First-principles data

| Compound | Space group | Case | Functional | Net moment [μB/atom] | expt. |
|---|---|---|---|---|---|
| cubic Co4IrSc | F-43m | - | HSE06 | 1.27 | - |
| rhombohedral Al3CuTi2 | R-3m | - | vdW-DF-cx | 0.08 | - |
| ErPtBi | F-43m | - | r2SCAN | 0.97 | - |
| cubic Ni3Pd | Pm-3m | lattice parameters set to Ni3Fe values | HISS | 0.71 | unstrained Ni0.75Pd0.25 (alloy, Fm-3m): saturation moment per atom = 0.59 μB |
| cubic MnZn12 | Im-3 | lattice parameters set to MnAl12 values | AM05 | 0.22 | - |
| hexagonal Li3Ru | P63/mmc | lattice parameters set to Mg3Ru values | LDA | 0.25 | - |
| orthorhombic MnMo2Pt4V | Cmmm | - | AM05 | 0.31 | - |
| tetragonal La4MgN2Ti2Zn | I4/mmm | - | PBEsol | 0.22 | - |